First-principles data

Compound & Symmetry & System & Method & Result & observed \\
\hline
YCrPoO$_{6}$ & #163 & - & HSE06 & calculated smallest direct gap 2.04 eV; calculated band gap in the presence of spin-orbit coupling 1.97 eV & - \\
La$_{2}$ScCu$_{3}$Ge$_{4}$ & #115 & - & r2SCAN & small-sphere absorption in water over the 400–700 nm range 14 μm²/μm³; small-sphere absorption in water over the 700–1350 nm range 5.3 μm²/μm³ & - \\
C$_{8}$H$_{12}$O$_{6}$P$_{2}$ & #14 & - & r²SCAN+rVV10 & carbon 2p occupation number per atom 3.0; occupied C 2p band center relative to the valence band maximum -4.20 eV; hydrogen 1s occupation number per atom 0.6; occupied H 1s band center relative to the valence band maximum -5.83 eV; phosphorus 3p occupation number per atom 1.3; occupied P 3p band center relative to the valence band maximum -6.24 eV & - \\
YMg$_{2}$In & #216 & - & r2SCAN & real part of the dielectric function at 633 nm 7.1; ε″(633 nm) 31 & - \\
In$_{3}$Ga$_{2}$Sn$_{3}$ & #2 & 119Sn Mössbauer spectrum & r2SCAN & mean isomer shift δ with respect to CaSnO$_{3}$ or SnO$_{2}$ 2.58 mm/s & - \\
YBO3 & R-3c & - & r2SCAN & volume per atom 11.9 Å^3/atom & YBO3 (Cmcm): volume 10.89 Å³/atom (diffraction) \\
HfZnIn$_{2}$ & #123 & - & r2SCAN & ρλ along the worst axis 16.4 ×10⁻¹⁶ Ω m² & - \\
KCaSbCl6 & P312 & - & r²SCAN shifted to the HSE06 gap+SOC & photon energy hν at the 1 per micron onset of direct absorption 4.05 eV; calculated absorption onset relative to the band gap 0.00 eV; photon energy hν at the 10 per micron onset of direct absorption 4.15 eV; direct absorption coefficient at 589 nm 0.00 per μm; ideal solar cell efficiency η (thickness L = 0.5 μm, direct absorption) 0.0 % & - \\